DFT results

| Compound | Symmetry | Case | experiment | Method | Remark | Calculated band gap [eV] |
|---|---|---|---|---|---|---|
| Al3BP3As | Pmm2 | -0.75% biaxial strain in the (001) plane | - | r2SCAN | - | 0.96 |
| Y2O2S | C2/c | - | Y2O2S (P-3m1): band gap 4.6 eV | HSE06 | - | 4.38 |
| RbSnInBr4Cl2 | C2, no. 5 | under biaxial strain of -2.4% in the (001) plane, other dimensions fixed | - | r²SCANh | - | 2.98 |
| ordered Ga0.5Al0.5Se0.5S0.5 | P3m1, no. 156 | - | - | rVV10 | - | 1.23 |
| MgZnHg4Se4Te2 | Cm, no. 8 | at 4 gigapascals | - | PBE0 | - | 1.58 |
| wurtzite aluminium arsenide | P63mc, no. 186 | - | AlAs (phase not stated): band gap 2.23 eV (indirect, Gamma-X) | evGW@r²SCAN | - | 2.74 |
| Rb2CuAgZn2Se4 | C2/m, no. 12 | - | - | HISS | - | 3.08 |
| ordered RbMg0.5Cd0.5F3 | Fm-3m, no. 225 | biaxially strained by +1.5% in the (001) plane | - | HSEsol | - | 7.06 |
| ordered AlP0.5As0.5 | R-3m, no. 166 | biaxially strained by +0.8% in the (0001) plane | - | r2SCAN | - | 0.00 |
| S | Cmcm | - | S (Fddd): band gap 2.5 eV | r²SCAN+D3(BJ) | - | 1.30 |
| L12 Fe3Pt | Pm-3m, no. 221 | - | - | SCAN | - | 0.00 |
| CaPb2SnTe4 | P2/m, no. 10 | +1.2% strain applied along the [001] axis | - | r2SCAN | - | 0.76 |
| TiSi3C4 | Amm2, no. 38 | +2.25% strain applied along the [010] axis | - | GLLB-SC | doubtful: the k-points may have missed a band edge, or a crossing of bands | 2.60 |
| Li2TlSb | Fm-3m, no. 225 | - | - | LDA | doubtful: the gap is so narrow that the bands may be crossed or inverted | 0.12 |
| PbTiO3 (lead(II) titanate) | P21/m, no. 11 | - | - | HSE06 | - | 4.06 |
| ordered Ga0.4Al0.6N | I4/mmm, no. 139 | at 8 gigapascals | Ga0.4Al0.6N (alloy, P63mc): band gap 5.0 eV (film, 10 K, band-edge photoluminescence peak) | PBE0 | - | 4.36 |
| ordered In0.2Ga0.4Al0.4P | Cm, no. 8 | - | - | GW (G0W0@HSE06) | - | 2.47 |
| wolframite-type gallium orthotantalate | P2/c, no. 13 | biaxially strained by -2.4% in the (001) plane | unstrained GaTaO4 (P2/c): band gap 4.61 eV (powder, diffuse reflectance) | B3LYP | - | 5.38 |
| SrPbV2O8 | P-3 | on the lattice of SrGeV2O8 | - | HSE06 | - | 4.20 |
| ordered Cd0.2Zn0.8S0.6Se0.4 | R3m, no. 160 | in the MgZn4S3Se2 lattice | - | HSE06 | - | 2.40 |
| FrLuTe2 | P63/mmc | - | - | HSE06 | - | 2.05 |
| SrCuAgGeS3Se | P1, no. 1 | - | - | DD-r²SCANH | - | 1.52 |
| Ca4Ga6O13 | I-43m, no. 217 | - | - | mBJ | - | 5.61 |
| SrNi4O8 | R-3m, no. 166 | - | - | HSE06 | - | 1.52 |